Benchmark for K2[B(OH)3](C2O4) (Pnma)

Volume: experiment: 12.13 Å³/atom (302 K, diffraction) | calculated: r²SCAN+rVV10 11.69 Å³/atom